ZrTiO$_4$ (P$\bar{4}$m2) by PET-OMat-S (machine-learned potential) -> volume 10.9 Å³/atom
Fe$_3$Co$_3$Ni$_2$ (Pmmm), P = 4 GPa by PET-OMat-S (machine-learned potential) -> volume 10.9 Å³/atom
ScInN2 (R-3m), -3% uniaxial strain along [0001] by PET-MAD-S 1.6 (machine-learned potential) -> volume 11.7 Å³/atom
GaAlAsSb (R3m), -2% biaxial strain in the (0001) plane by DFT (PBE) -> volume 25.9 Å³/atom
ZrTi3O8 (Cm), -1.5% biaxial strain in the (010) plane by DFT (PBEsol) -> volume 11.9 Å³/atom
SnGe$_7$ (P3m1) by vdW-DF2 -> volume 28.5 Å³/atom
InSbSe$_2$Te (R3m) by SevenNet-l3i5+D3(BJ) (machine-learned potential) -> volume 27.0 Å³/atom
Hf$_5$C$_2$N$_3$ (R$\bar{3}$m) by DFT (r2SCAN) -> volume 12.0 Å³/atom
cubic SrSnO$_3$ (Pm$\bar{3}$m) by LAK -> volume 13.6 Å³/atom; vs experimental value: SrSnO3 (Pnma): volume 13.13 Å³/atom (diffraction)
BaSrZr2S6 (P-6m2) by DFT (PBEsol) -> volume 24.0 Å³/atom
ZrTaSi$_2$ (P4/mmm) by DFT (LDA) -> volume 17.3 Å³/atom
bcc Ta, (001) in-plane biaxial strain of +1% by RPBE -> volume 18.7 Å³/atom; vs experimental value: unstrained Ta (Im-3m): volume 18.01 Å³/atom (diffraction)
CsI (Fm-3m) by PBE+D3(BJ) -> volume 57.1 Å³/atom; vs experimental value: CsI (Pm-3m): volume 47.62 Å³/atom (diffraction)
YReRh$_2$Si$_2$ (Cmmm) by DFT (PBE) -> volume 16.4 Å³/atom
MgTaNbO6 (P-421m) by SevenNet-l3i5+D3(BJ) (machine-learned potential) -> volume 11.6 Å³/atom
PtS2 (P-3m1), +1% biaxial strain in the (0001) plane by DFT (LDA) -> volume 16.6 Å³/atom; vs experimental value: unstrained PtS2 (P-3m1): volume 18.26 Å³/atom (diffraction)